First-principles data

Tl5I2Br3 (space group C2/m, monoclinic) was studied in r²SCAN+rVV10, where its electron mass (at 2° from a) equals 0.34 m_e and its electron mass (across that direction) equals 0.29 m_e.
KPbAsCl6 (space group P312, trigonal) was studied in r²SCAN+rVV10, where its electron density of states mass equals 0.85 m_e, its effective density of conduction states at 300 K equals 2e+19 per cm³, its distance to the next conduction band equals 0.44 eV, its hole mass equals 3.1 m_e, its hole density of states mass equals 2.7 m_e and its effective density of valence states at 300 K equals 1.1e+20 per cm³.
Within r²SCAN+U+rVV10, FrVI3 (space group P63/mmc, hexagonal) is found to have a mean Bader charge (Fr) of 0.84 e, a mean Bader charge (V) of 1.22 e and a mean Bader charge (I) of -0.69 e.
KGeIO6 (space group P312, trigonal) was studied in r²SCAN + SOC, where its valence spin splitting equals 8 meV and its conduction spin splitting equals 0.00 meV.
SnP2Se6 (space group R3) was studied in r²SCAN+rVV10 shifted to the HSE06 gap, where its calculated onset above band gap equals 0.29 eV, its onset of direct absorption at 10 per μm equals 2.12 eV, its direct absorption at 589 nm equals 9.5 per μm and its efficiency of an ideal solar cell 0.5 μm thick by direct absorption equals 22.5 %.
C17H21N (space group P-1, triclinic) was studied in r²SCAN+rVV10, where its mean electron effective mass equals 9.00 electron masses.
Within r²SCAN, Tb8Rh5C12 (space group C2/m) is found to have a resistivity times mean free path along worst axis of 61.0 ×10⁻¹⁶ Ω m².
C24H10Cr2F4O10P2 (space group P-1, triclinic) was studied in r²SCAN+rVV10 shifted to the HSE06 gap, where its onset of direct absorption at 1 per μm equals 4.10 eV, its calculated onset above band gap equals 0.01 eV, its onset of direct absorption at 10 per μm equals 4.12 eV, its direct absorption at 589 nm equals 0.00 per μm and its efficiency of an ideal solar cell 0.5 μm thick by direct absorption equals 0.0 %.
Sc3AlO6 (space group R-3, rhombohedral) was studied in r²SCAN, where its mean Bader charge (Sc) equals 2.09 e, its mean Bader charge (Al) equals 2.59 e and its mean Bader charge (O) equals -1.48 e.
Within r²SCAN, dhcp Co (space group P63/mmc, hexagonal) is found to have a volume of 11 Å³ per atom. Experimentally, Co (Fm-3m) has a volume of 11.17 Å³/atom (diffraction).
Within r²SCAN, Mg2AlO2(BO3) (space group Pbam, orthorhombic) is found to have a mean Bader charge (Mg) of 1.75 e, a mean Bader charge (Al) of 2.58 e, a mean Bader charge (B) of 2.42 e and a mean Bader charge (O) of -1.70 e.
WTeSe (space group C2/m, monoclinic) was studied in r²SCAN+rVV10, where its shear modulus equals 24.9 GPa, its Young's modulus equals 62.9 GPa, its Poisson ratio equals 0.26, its density equals 9.03 g/cm³, its hydrostatic bulk modulus equals 29.7 GPa and its universal anisotropy index equals 7.1.
LiPdIn2 (space group Fm-3m, cubic) was studied in r²SCAN, where its electrons per atom (filled shells, Pd 4d) equals 9.3, its band centre from the Fermi level (filled shells, Pd 4d) equals -3.54 eV, its electrons per atom (filled shells, In 5s) equals 1.1, its band centre from the Fermi level (filled shells, In 5s) equals -6.27 eV, its electrons per atom (filled shells, In 5p) equals 2.3 and its band centre from the Fermi level (filled shells, In 5p) equals -3.37 eV.
Within r²SCAN, In4Sn3O12 (space group P1, triclinic) is found to have an elastic constant (C45) of -14.5 GPa, an elastic constant (C46) of -4.1 GPa and an elastic constant (C56) of -3.8 GPa.
Pd8Bi2Sb (space group Immm) was studied in r²SCAN, where its unscreened plasma energy of free electrons equals 4.56 eV, its least unscreened plasma energy over polarisations equals 3.80 eV, its lowest plasmon equals 12.98 eV, its plasmonic quality −ε1/ε2 at 633 nm equals 0.35, its sunlight absorbed by an opaque piece equals 37 % and its daylight through a 10 nm film equals 26 %.
Within r²SCAN+rVV10, Cs3Pd2Br7 (space group I4/mmm, tetragonal) is found to have a distance to the next valence band of its spin of 0.00 eV.